Simulation summary

Ir8 Mg1, film, in (110) orientation,, thickness ≈ 12 Å, indexed as {100} in the underlying cubic cell; HSE06; calculated band gap: 0.0 eV
Ru2 Ti3 W1, film, in (110) orientation,, about 9 Å thick, with iridium in place of the outermost ruthenium; HSEsol; calculated band gap: 0.0 eV
monoclinic Fe1 Nb2 S6 (space group Cm); DD-RSH-CAM; calculated band gap: 1.8 eV
monoclinic Ge3 Ru8 Si9 (space group C2); TPSSh (remark: doubtful: the cells may differ in a second way, such as a distortion that only some of them made, so their differences needn't come from the stated change); calculated band gap: 0.9 eV
tetragonal Au1 Br4 Cl2 Cs2 Cu1 (space group I4/mmm), (100) surface plane, 7.5 Å slab; r²SCAN; calculated band gap: 1.1 eV
monoclinic As1 Mo1 P1 (space group C2/m), (110) surface plane, 11.8 Å slab; HSE06; calculated band gap: 0.0 eV
hexagonal ZrSe<sub>2</sub> (zirconium diselenide) (space group P-6m2); HSE03; calculated band gap: 0.4 eV; vs expt.: ZrSe2 (P-3m1): band gap = 1.18 eV
YB2C2 (space group I4/mcm), (101) surface, 12.7 Å film; HSE06; calculated band gap: 0.0 eV; vs expt.: bulk YB2C2 (phase not stated): band gap = 0 eV (a metal, no gap)